Task: estimate the r2SCAN result for Ga3 Li1 (Pm-3m).
Answer: calculated band-gap energy 0.00 eV

Q: What does HSE03 give for Al1 Re4 W1 (F-43m)?
A: The calculated band-gap energy is 0.00 eV.

Task: estimate the GW (G0W0 from HSE06) result for Al1 Ga1 N4 Sc2 (I-4) (uniaxial strain ε = +1.5% along [110]).
Answer: calculated band-gap energy 4.22 eV

Q: What does PBEsol give for Au1 Co1 Na2 O4 (Pm) ((100)-plane biaxial strain: -2%)?
A: The calculated band-gap energy is 0.54 eV.

Q: What does HSE06 give for Al3 As5 Ga4 P2 (Imm2) (pressurized to 2 GPa)?
A: The calculated band-gap energy is 2.05 eV.

Task: estimate the DSH result for Cd1 Mg2 S4 Zn1 (P3m1) ((0001) plane strained biaxially by +2.4%, remaining dimensions unchanged).
Answer: calculated band-gap energy 3.63 eV

Q: What does LDA give for Na2 Ni1 O2 (Immm) ((100)-plane biaxial strain: -1.5%)?
A: The calculated band-gap energy is 0.52 eV.

Q: What does TASK give for ordered W0.5Mo0.5S2 (Cm)?
A: The calculated band-gap energy is 1.14 eV.
As measured, W0.5Mo0.5S2 (alloy, P63/mmc) has a band gap of 1.4 eV (photoluminescence at ambient conditions).

Task: estimate the r2SCAN result for Mn4 Ni1 Ta5 (P4/mmm) ((001)-plane biaxial strain: +2%).
Answer: calculated band-gap energy 0.00 eV

Task: estimate the rev-vdW-DF2 result for Pt1 S4 Sn1 (P3m1) ((0001) plane strained biaxially by -3%, remaining dimensions unchanged).
Answer: calculated band-gap energy 0.73 eV

Task: estimate the N12 result for ordered Zr0.5Ti0.5Co (Fm-3m) ((111)-plane biaxial strain: -1.6%).
Answer: calculated band-gap energy 0.00 eV

Q: What does HSE06+D3(BJ) give for Sn5S4Se6 (P3m1)?
A: The calculated band-gap energy is 1.19 eV.
Experiment gives SnS0.8Se1.2 (alloy, P-3m1) an optical gap of 1.53 eV (300 K, piezoreflectance).

Q: What does HSE06 give for Ca2 Ge1 Mg2 Si1 (Cm)?
A: The calculated band-gap energy is 0.28 eV.

Q: What does r2SCAN give for As2 Cu3 O8 (P-1) (uniaxial strain ε = -2.25% along [100]) (remark: not the ground state)?
A: The calculated band-gap energy is 0.80 eV.

Task: estimate the HSE06 result for Ga2 In2 N5 Sc1 (Immm).
Answer: calculated band-gap energy 2.10 eV

Task: estimate the HSE06+D3(BJ) result for ZrTiSe2Te2 (P3m1) (at 4.5 GPa).
Answer: calculated band-gap energy 0.00 eV